Calculated properties

face-centered cubic nickel by DFT (PBEsol) -> density of states N(E) averaged over approximately EF ± 0.2 eV 1.624 states/eV per atom, average electron speed at the Fermi level 2.903 10⁵ m/s, electron spin polarization in an energy window around EF -78.79 %, G_VRH 109.3 GPa, aggregate Young's modulus Y (VRH) 283.4 GPa, elastic tensor component C11 321.6 GPa [expt.: shear modulus = 77 GPa, Young's modulus = 200 GPa (fcc, 298 K), C11 = 251 GPa (298 K)]
Ga2B3N4As (R3m, No. 160), biaxially strained by +1.2% in the (0001) plane by r2SCAN meta-GGA -> computed energy band gap 0.00 eV
CdAl7 (P4/mmm, No. 123) by PET-OMat-S (machine-learned potential) -> compression modulus 70 GPa
MoPt2-type VNi2, biaxially strained by -1.5% in the (100) plane by r2SCAN meta-GGA -> computed energy band gap 0.00 eV
silicon carbide (R3m, No. 160), under an applied pressure of 6 GPa by DFT (PBEsol) -> a 2.827 Å, cell parameter along the c axis 35.12 Å, ρ 3.287 g cm⁻³, mean NN distance 1.793 Å, shortest C–neighbor distance in the first coordination shell 1.514 Å, maximum first-shell bond length around carbon 1.880 Å [expt.: SiC (hexagonal, P63mc) at ambient pressure: density = 3.16 g/cm³]
CrVS4 (P-6m2), +1.5% biaxial strain in the (0001) plane by rev-vdW-DF2 -> density of states N(E) averaged over approximately EF ± 0.2 eV 0.403 states/eV per atom, electron spin polarization in an energy window around EF -26.68 %, largest atomic spin magnetic moment 0.572 Bohr magnetons
Fe2Pt3Ni3 (Cmmm), at 10 GPa by EAM (force field) -> volume 11.6 Å^3/atom
PrAlSn (I4_1md, No. 109), biaxially strained by -3% in the (001) plane by DFT (PBE) -> strain along the (001) plane normal 2.291 %
fluorite magnesium fluoride by rSCAN (remark: without LO-TO splitting) -> ω_max(Γ) 418 1/cm [expt.: MgF2 (P42/mnm): highest zone-centre phonon = 515 cm⁻¹ (polarized Raman scattering at room temperature)]
ScFeRh (Imma, No. 74) by PET-OMat-S (machine-learned potential) -> G_VRH 55.68 GPa, aggregate Young's modulus Y (VRH) 142.8 GPa, polycrystalline Poisson's ratio ν (Hill average) 0.282, polycrystalline longitudinal sound velocity 5.025 km/s, polycrystalline transverse sound velocity 2.767 km/s, Debye temperature from elastic constants 368.2 K
ordered Mg0.75Cd0.25S (P-43m, No. 215), biaxially strained by -4.5% in the (111) plane by GLLB-SC -> electron effective mass m* 0.29 mₑ
InGaSe2, sheet, on the lattice of InGaS2 by r2SCAN meta-GGA -> computed minimum vertical band gap 2.276 eV
TiNb4VN6 (Pmm2, No. 25), under an applied pressure of 12 GPa by BLYP -> computed energy band gap 0.00 eV
CoPt2NiSi4 (Pm), at 3 GPa by rev-vdW-DF2 -> density of states N(E) averaged over approximately EF ± 0.2 eV 0.293 states/eV per atom
RuNiCl6, 2D slab by DFT (PBEsol) -> electron affinity 5.86 eV
Hf2Zr3Pb (P-6m2, No. 187) by PET-OMat-S (machine-learned potential) -> compression modulus 93 GPa